Formula	Space group	System	Method	Remark	Calculated smallest valence-to-conduction band gap at the same k-point [eV]	lab value
AsIn2P	#156	(0001)-plane biaxial strain: +3%	TPSS	doubtful: the gap is so narrow that the bands may be crossed or inverted	0.141	-
K2ClBr	P4/mmm	at 1.5 GPa	GW (G₀W₀@PBE)	-	7.449	-
C5GeSi6	#157	-1.5% axial strain in the [11-20] direction	LAK	-	2.086	-
MoS8W3	#187	-1.2% axial strain in the [0001] direction	B3LYP	-	2.480	Mo0.25W0.75S2 (alloy, P63/mmc): band gap = 2.27 eV (1 layer, 300 K, scanning tunnelling spectroscopy)
PbFCl	P63/mmc	-0.5% uniaxial strain along [0001]	DFT-HSE06	-	4.627	unstrained PbFCl (P4/nmm): band gap = 5.2 eV (single crystal, reflection spectroscopy)
SSe3Sn2	#10	(001)-plane biaxial strain: +3.6%	HSE06@PBE	-	0.727	-
alumina	#160	-3% biaxial (0001) strain at constant perpendicular cell length	PBE0@PBE	-	7.113	unstrained Al2O3 (sapphire, R-3c): band gap = 8.86 eV (perpendicular orientation)
Al2As5GaIn2	#5	-	HSE06@PBE	-	1.438	-
smithsonite (ZnCO3)	R-3c	-	HSE06@PBE	-	6.875	-
Sr3GeSe4	Pm-3m	-	DFT-PBEsol	-	1.007	-
cubic cadmium selenide	#216	(111)-plane biaxial strain: +1.5%	DFT-PBEsol	-	0.372	unstrained CdSe (zincblende, F-43m): band gap = 1.7 eV (300 K)
AlGaInN3	#8	+2.4% axial strain in the [100] direction	HSE06@PBE	-	2.200	-
rhombohedral NaAsF6	R-3	-	PBE0	-	7.796	-
Rb2TaNbO6	P4/mmm	on the lattice of K2TaNbO6	HSE06@PBE	-	3.858	-
Ba2O6PbZr	#87	-	HSE06@PBE	-	3.916	-
wurtzite gallium arsenide	#186	-	HSE06+D3(BJ)	-	1.281	GaAs (sphalerite, F-43m): band gap = 1.42 eV (298 K)
pyrochlore lutetium pyrogermanate	-	-	PBE0	-	6.164	-
Al2AsP	#156	-	GW (G₀W₀@PBEsol)	-	2.526	-
strontium titanate	#221	keeping the SrSnO3 lattice	AM05	-	1.941	unstrained SrTiO3 (Pm-3m): smallest direct gap = 3.85 eV (spectroscopic ellipsometry at room temperature)
MgS2Zn	#8	(001)-plane biaxial strain: -1.2%	HSE06@PBE	-	3.973	-
antimony pentoxide	#14	under 2.5 GPa pressure	DFT-PBEsol	-	0.507	-
B20 GeRu	-	(001)-plane biaxial strain: -0.75%	DFT-PBEsol	doubtful: the gap is so narrow that the bands may be crossed or inverted	0.243	unstrained GeRu (B20 cubic, P213): band gap = 0.15 eV (ceramic, electrical resistivity)
LiOH	P4/nmm	-0.8% uniaxial strain along [110]	PBE0@PBE	-	6.937	-
AlN2Sc	#12	-	RPBE	-	1.287	-